{"formula": "ytterbium beryllium phosphide YbBe₂P₂", "sg": "P3̄m1", "case": "no spin", "xc": "r2SCAN meta-GGA", "B0 [GPa]": 89}
{"formula": "rubidium potassium selenide RbKSe", "sg": "F4̄3m", "xc": "r2SCAN+rVV10", "B0 [GPa]": 17}
{"formula": "titanium tantalum vanadium carbide Ti₂Ta₂VC₅", "sg": "I4/mmm", "xc": "r2SCAN meta-GGA", "B0 [GPa]": 297}
{"formula": "lithium aluminum hydride LiAlH₄", "sg": "P4̄2c", "xc": "r2SCAN meta-GGA", "B0 [GPa]": 6}
{"formula": "barium nickel carbide BaNiC₂", "sg": "P4/mmm", "xc": "r2SCAN meta-GGA", "B0 [GPa]": 64}
{"formula": "cadmium telluride CdTe₂", "sg": "Pa3̄", "xc": "r2SCAN meta-GGA", "B0 [GPa]": 43}
{"formula": "thorium antimonide Th₂Sb", "sg": "I4/mmm", "xc": "r2SCAN meta-GGA", "B0 [GPa]": 83}
{"formula": "lithium palladium scandium telluride LiPd₂ScTe₂", "sg": "P4̄m2", "xc": "r2SCAN meta-GGA", "B0 [GPa]": 78}
{"formula": "potassium mercury arsenide KHgAs", "sg": "P6₃/mmc", "xc": "r2SCAN+rVV10", "B0 [GPa]": 32}
{"formula": "calcite-type AlBO₃", "sg": "R3̄c", "xc": "DFT (PBE)", "B0 [GPa]": 203, "experimental value": "bulk modulus = 207.2 GPa (synchrotron powder XRD in a diamond anvil cell at room temperature)"}
{"formula": "La3Co2Sn7", "sg": "Cmmm", "xc": "DFT (PBE)", "B0 [GPa]": 72}
{"formula": "ordered Hf₀.₅Ti₀.₅N", "sg": "P4/nmm", "xc": "r2SCAN meta-GGA", "B0 [GPa]": 268}
{"formula": "gadolinium gold germanide Gd₂AuGe", "sg": "Amm2", "xc": "r2SCAN meta-GGA", "B0 [GPa]": 82}
{"formula": "GaCs₂IO₆", "sg": "P3̄m1", "xc": "r2SCAN+rVV10", "B0 [GPa]": 40}
{"formula": "HfTa2Os2B2", "sg": "Cmmm", "xc": "r2SCAN meta-GGA", "B0 [GPa]": 287}
{"formula": "tantalum boride Ta₃B₄", "sg": "Immm", "xc": "DFT (PBE)", "B0 [GPa]": 296}
{"formula": "ZrLuNS", "sg": "R3m", "xc": "DFT (PBE)", "B0 [GPa]": 149}
{"formula": "Li₂MgAl intermetallic", "sg": "Fm3̄m", "xc": "r2SCAN meta-GGA", "B0 [GPa]": 36}
{"formula": "cobalt osmium silicide Co₃Os₂Si", "sg": "P6₃/mmc", "xc": "r2SCAN meta-GGA", "B0 [GPa]": 290}
{"formula": "MnIr₅Zn₃Sn intermetallic", "sg": "R3m", "xc": "r2SCAN meta-GGA", "B0 [GPa]": 223}
{"formula": "ruthenium tantalum silicide Ru₂TaSi", "sg": "I4/mmm", "xc": "DFT (PBE)", "B0 [GPa]": 255}
{"formula": "gadolinium platinum germanide GdPt₂Ge₂", "sg": "C2/m", "xc": "r2SCAN meta-GGA", "B0 [GPa]": 141}
{"formula": "RbTlO2", "sg": "R-3m", "xc": "DFT (PBE)", "B0 [GPa]": 69}
{"formula": "Gd2AgGa3", "sg": "P3m1", "xc": "r2SCAN meta-GGA", "B0 [GPa]": 77}